Computed values

DFT-HSE06 gives ordered AlAs0.5Sb0.5 (P-4m2, No. 115) (+2.4% (001) biaxial strain, out-of-plane dimension fixed) (remark: without LO-TO splitting) a top zone-centre optical mode of 348 cm-1.

r2SCAN+D3(BJ) gives As1 Si1 Te2 Zr2 (P-4m2, No. 115) (+0.75% (001) biaxial strain) (remark: without LO-TO splitting) a top zone-centre optical mode of 344 cm-1.

PET-OMat-S (machine-learned potential) gives Ga1 Ge1 La2 Zn2 (P-6m2, No. 187) (remark: without LO-TO splitting) a top zone-centre optical mode of 223 cm-1.

PET-OMAD-S (machine-learned potential) gives InGa4N2As3 (R3m) (at 1.5 GPa) (remark: without LO-TO splitting) a top zone-centre optical mode of 600 cm-1.

GFN1-xTB (tight binding) gives Pb2SeTe (R-3m) (remark: without LO-TO splitting) a top zone-centre optical mode of 186 cm-1.

PET-MAD-S 1.6 (machine-learned potential) predicts that Mg1 V5 (Cmmm, No. 65) (in the V5Al lattice) (remark: without LO-TO splitting) has a top zone-centre optical mode of 411 cm-1.

DFT-PBEsol gives AlSb (F-43m) (-1% uniaxial strain along [111]) (remark: without LO-TO splitting) a top zone-centre optical mode of 315 cm-1. When unstrained AlSb (F-43m) is measured, the highest zone-centre phonon is 319 cm⁻¹ (infrared reststrahlen reflectivity).

DFT-HSE06 gives full-Heusler LuPd2Sn (remark: without LO-TO splitting) a top zone-centre optical mode of 135 cm-1.

rVV10 predicts that H4 Sn1 (C2/c, No. 15) (remark: without LO-TO splitting) has a top zone-centre optical mode of 1868 cm-1.

DFT-PBEsol predicts that Li2 Se3 Si1 (Imm2, No. 44) (remark: without LO-TO splitting) has a top zone-centre optical mode of 474 cm-1.

DFT-r2SCAN gives Br3 Cd1 Cl3 Rb1 Sb1 (P1, No. 1) (under uniaxial strain of +1.6% in the [100] direction, other dimensions fixed) (remark: without LO-TO splitting) a top zone-centre optical mode of 224 cm-1.

DFT-r2SCAN gives P2 Sc1 Ti1 (R-3m, No. 166) (at a pressure of 5 GPa) (remark: without LO-TO splitting) a top zone-centre optical mode of 388 cm-1.

DFT (LDA) gives AlSiSe (R-3m) (remark: without LO-TO splitting) a top zone-centre optical mode of 506 cm-1.

DFT-HSE06 predicts that As1 Nb3 (Pm-3n, No. 223) (remark: without LO-TO splitting) has a top zone-centre optical mode of 286 cm-1.

r2SCAN+D3(BJ)-ATM gives SrCaO2 (I41/amd) (-1.5% uniaxial strain along [110]) (remark: without LO-TO splitting) a top zone-centre optical mode of 362 cm-1.

DFT-HSE06 gives ordered Mg0.4Cd0.6Se (R-3m, No. 166) (shear strain of +1.8% between the [1-100] and [11-20] directions) (remark: without LO-TO splitting) a top zone-centre optical mode of 300 cm-1.

DFT-r2SCAN gives O8 Sc3 Y1 (Cm, No. 8) (-0.8% (010) biaxial strain) (remark: without LO-TO splitting) a top zone-centre optical mode of 955 cm-1.

DFT (LDA) predicts that Pb2 S1 Sn1 Te2 (P3m1, No. 156) (remark: without LO-TO splitting) has a top zone-centre optical mode of 180 cm-1.

PBEsol+D3(BJ) gives SrCO3 (R3m) (-1% uniaxial strain along [1-100]) (remark: without LO-TO splitting) a top zone-centre optical mode of 1447 cm-1. In the lab, unstrained SrCO3 (Pnma) shows a highest zone-centre phonon of 1546 cm⁻¹ (298 K, Raman spectroscopy).

CHGNet 0.3.0 (machine-learned potential) gives Au3 Cu3 Hf3 Ti2 Zr1 (Cmm2, No. 35) (remark: without LO-TO splitting) a top zone-centre optical mode of 186 cm-1.

PET-MAD-S 1.6 (machine-learned potential) gives Cd1 Se1 Te4 Zn4 (R3m, No. 160) (+1.2% (10-10) biaxial strain) (remark: without LO-TO splitting) a top zone-centre optical mode of 216 cm-1.

SevenNet-0 (machine-learned potential) gives Nb1 O4 Ti1 (I-4m2, No. 119) (+1% [001] uniaxial strain) (remark: without LO-TO splitting) a top zone-centre optical mode of 469 cm-1.

DFT-HSE06 predicts that α-quartz GeO2 (-1.5% (0001) biaxial strain) (remark: without LO-TO splitting) has a top zone-centre optical mode of 969 cm-1. Experiment gives unstrained GeO2 (P3121) a highest zone-centre phonon of 960 cm⁻¹ (Raman).

DFT-PBEsol predicts that In1 N1 Sn3 (Pm-3m, No. 221) (remark: without LO-TO splitting) has a top zone-centre optical mode of 113 cm-1.

DFT (LDA) gives NiAs-type MgTe (P63/mmc) (+4.5% shear strain between [1-100] and [11-20]) (remark: without LO-TO splitting) a top zone-centre optical mode of 311 cm-1.

Stillinger-Weber (force field) predicts that CdHgZn2Te4 (Amm2) (remark: without LO-TO splitting) has a top zone-centre optical mode of 261 cm-1.

PET-OMAD-S (machine-learned potential) gives Au2 La1 P2 Sr1 (P-3m1, No. 164) (-2.4% [11-20] uniaxial strain) (remark: without LO-TO splitting) a top zone-centre optical mode of 274 cm-1.

DFT-PBEsol predicts that Al2 Fe3 Ga1 (P4/mmm, No. 123) (-3.6% (001) biaxial strain, out-of-plane dimension fixed) (remark: without LO-TO splitting) has a top zone-centre optical mode of 393 cm-1.

PET-OMat-S (machine-learned potential) gives Cu2GaSbSe4 (I-42m) (remark: without LO-TO splitting) a top zone-centre optical mode of 217 cm-1.

DFT-HSE06 predicts that La1 S3 Zn2 (P-3m1, No. 164) (remark: without LO-TO splitting) has a top zone-centre optical mode of 300 cm-1.

DFT-PBEsol predicts that NiAuAl2 (P3m1) (remark: without LO-TO splitting) has a top zone-centre optical mode of 360 cm-1.

DFT-PBEsol gives Ta2W4Mo (R-3m) (+1.6% uniaxial strain along [0001], other dimensions held) (remark: without LO-TO splitting) a top zone-centre optical mode of 233 cm-1.